Computed values

Measurements on GaN (P63mc) find a volume of 11.52 Å³/atom (diffraction). According to r²SCANh, GaN (gallium nitride) has an average volume per atom of 11.3 Å³/atom. At the r²SCAN+U level, monoclinic NaMnFeO4 (Pc) shows an average volume per atom of 12.0 Å³/atom. At the r2SCAN level, Pb2PtI6 (P21/c) shows an average volume per atom of 37.8 Å³/atom. In the lab, HgO (Pnma) shows a volume of 16.07 Å³/atom (diffraction). At the PBE level, orthorhombic HgO (mercury(II) oxide) (Pnma) shows an average volume per atom of 18.7 Å³/atom. In the lab, CdCr2O4 (Fd-3m) shows a volume of 11.34 Å³/atom (diffraction). According to r²SCAN+U, cubic spinel cadmium chromite has an average volume per atom of 11.4 Å³/atom. At the r²SCAN+D4 level, (H2SO4)2(N3S4)(HSO4) (P1) shows an average volume per atom of 13.3 Å³/atom. In the lab, PdF2 (P42/mnm) shows a volume of 13.87 Å³/atom (diffraction). According to PBE, cubic PdF2 (palladium(II) fluoride) (Fd-3m) has an average volume per atom of 18.9 Å³/atom. At the r²SCAN+D4 level, LuMoO4(IO3) (P-1) shows an average volume per atom of 16.8 Å³/atom. At the r²SCAN+U level, rhombohedral Ni3IrO6 (R3) shows an average volume per atom of 10.0 Å³/atom. Experimentally, BaAl2Si2 (Pnma) has a volume of 23.12 Å³/atom (10 K, diffraction). At the r2SCAN level, orthorhombic BaAl2Si2 (Cmcm) shows an average volume per atom of 24.0 Å³/atom. According to r2SCAN, FeCoRh2 (Fm-3m) has an average volume per atom of 13.2 Å³/atom. According to PBE, monoclinic LiLaO2 (P2_1/c) has an average volume per atom of 13.3 Å³/atom. When NaV2O4 (C2/c) is measured, the volume is 11.58 Å³/atom (293 K, diffraction). At the r²SCANh level, post-spinel NaV2O4 shows an average volume per atom of 9.9 Å³/atom. According to r²SCAN+rVV10, rhombohedral CsHoS2 (R-3m) has an average volume per atom of 28.2 Å³/atom. According to r²SCAN+rVV10, tetragonal Y2Rh3B3C2 (P4/nmm) has an average volume per atom of 12.6 Å³/atom. According to r2SCAN, orthorhombic VWOs (Pnma) has an average volume per atom of 14.4 Å³/atom. At the r2SCAN level, rhombohedral La2Ni3Ir (R-3m) shows an average volume per atom of 16.9 Å³/atom. At the optB86b-vdW level, tetragonal Cs2PdBr4 (cesium tetrabromopalladate(II)) (P4/mmm) shows an average volume per atom of 40.5 Å³/atom. At the r2SCAN level, tetragonal BiCoO3 (bismuth cobaltite) (I4/m) shows an average volume per atom of 12.6 Å³/atom. According to r²SCAN+rVV10, Na3UCl7 (P63mc) has an average volume per atom of 24.7 Å³/atom. According to r2SCAN, monoclinic Rb4P2O7 (Cm) has an average volume per atom of 19.0 Å³/atom. At the r²SCAN+rVV10 level, rhombohedral CsGeCl3 (cesium germanium trichloride) (R3m) shows an average volume per atom of 40.5 Å³/atom. At the r²SCAN+rVV10 level, orthorhombic Sc(SO4)Cl (Pnma) shows an average volume per atom of 15.6 Å³/atom. According to r2SCAN, tetragonal TiNbSi (P4/mbm) has an average volume per atom of 15.8 Å³/atom.